DFT results

Compound; Symmetry; System; Functional; Remark; Result; experimental value
rubidium lanthanum sulfide RbLaS2; R-3m; (11-20) surface plane, film thickness 4.3 Å; hybrid DFT (HSE06); -; calculated energy gap 3.79 eV; RbLaS2 (R-3m): band gap 3.84 eV (doped, band edge in photoluminescence excitation)
Pt2NiAl3; R3m; neutral Al interstitial, 24-atom cell; r2SCAN+SOC; -; DOS within ~0.4 eV of EF 0.396 states/eV per atom; -
InSnSb; P3m1; Pb substituting for In, 1 in 9; DFT (PBEsol); doubtful; substitution energy E_sub 0.23 eV; -
Hg2Zn2STe3; Cm; -; DFT (PBEsol); -; lowest zone-center optical phonon frequency (negative if imaginary) 21.56 cm⁻¹; -
RuZn2Si; P63/mmc; (10-10) surface, 10.3 Å film; DFT (PBEsol); doubtful; DOS within ~0.2 eV of EF 0.435 states/eV per atom; -
zinc germanium nitride (ZnGeN2); R3m; -; LAK; -; calculated occupied-unoccupied gap 0.000 eV; -
Hf2PtS2Se4; Cm; -; MACE-MPA-0+D3(BJ) (machine-learned potential); -; bulk modulus B0 43 GPa; -
SrMg4Ge3; P4/mmm; neutral Ge vacancy (5-fold site), 32-atom cell, from the pure elements; hybrid DFT (HSE06); doubtful: it includes the strain energy of another functional's geometry; formation enthalpy 1.75 eV; -
Mg2Zn6S7Se; P3m1; substitutional Te impurity at the S site (site 4 of 7), on 1 of 21 sublattice sites; hybrid DFT (HSE06); -; substitution energy E_sub 1.01 eV; -
Zr-Ti-Zn compound Zr4TiZn5; P4/mmm; -; PET-OMAD-S (machine-learned potential); -; bulk modulus B0 112 GPa; -
Mg2BeCd3Te6; P3m1; Sb substituting for Te (site 3 of 6), 16.7% Sb; BEEF-vdW; doubtful; "total magnetic moment per cell 0.127 μB; max. atomic spin moment ms 0.043 μB"; -
zincblende magnesium telluride; -; -; DFT (PBEsol); -; atomic volume 33.4 Å3/atom; MgTe (P63mc): volume 33.00 Å³/atom (diffraction)
Cs4BeAsP; R3m; -; DFT-LDA; -; "harmonic mean of the directional hole effective masses 0.943 m₀; Voigt–Reuss–Hill shear modulus 7.36 GPa; VRH Young's modulus 19.37 GPa; ω_max(Γ) of the simulation cell 840.7 cm⁻¹; ΔE_mix vs. R-3m Cs4BeP2 and R-3m Cs4BeAs2 0.430 meV atom⁻¹; νH 0.315"; -
monoclinic scandium oxyfluoride (010) surface; -; film thickness 7.7 Å; PET-OMat-S (machine-learned potential); -; surface energy σ 1.82 J m⁻²; -
In2Ga2PSb3; P3m1; (11-20) surface, 10.8 Å film; DFT (r2SCAN); -; ionization energy 4.91 eV; -
Pu2O3; P-3m1; neutral Pu vacancy, 30-atom cell, O-rich; DFT (PBEsol); doubtful; formation enthalpy -4.48 eV; -
Ta2W2MoS10; -; neutral Ta-on-W antisite (site 1 of 2) in a sheet, 30-atom cell; rev-vdW-DF2; -; "calculated widest DOS gap near the Fermi level EF 1.152 eV; calculated occupied-unoccupied gap 0.000 eV"; -
InGa7P6Sb2; Pm; neutral antisite P on the Sb sublattice (next to 4 Ga), calculated in a cell of 32 atoms; r2SCANh; -; "calculated widest DOS gap near the Fermi level EF 1.345 eV; calculated occupied-unoccupied gap 1.345 eV"; -
zirconium titanium vanadium nitride Zr3TiVN5; Imm2; (010) surface plane, film thickness 6.7 Å; hybrid DFT (HSE06); not the ground state; calculated energy gap 0.00 eV; -
Co-Cu-Al compound CoCu2Al2; I4mm; -; hybrid DFT (HSE06); -; total magnetic moment per atom 0.30 μB/atom; -
Mn-Ni-Cu compound MnNiCu2; I4/mmm; (100) surface plane, film thickness 5.3 Å; PBEsol+DMFT; -; calculated energy gap 0.00 eV; -
Al7P4As3; R3; -; hybrid DFT (HSE06); -; calculated energy gap 2.20 eV; -
Au-Ag-In-Sn compound Au2AgIn2Sn; P-4m2; -; PET-OMAD-S (machine-learned potential); -; atomic volume 22.6 Å3/atom; -
Ti-Ag compound Ti3Ag; P4/nmm; (100) surface plane, film thickness 8.6 Å; DFT (r2SCAN); -; DOS within ~0.2 eV of EF 1.005 states/eV per atom; -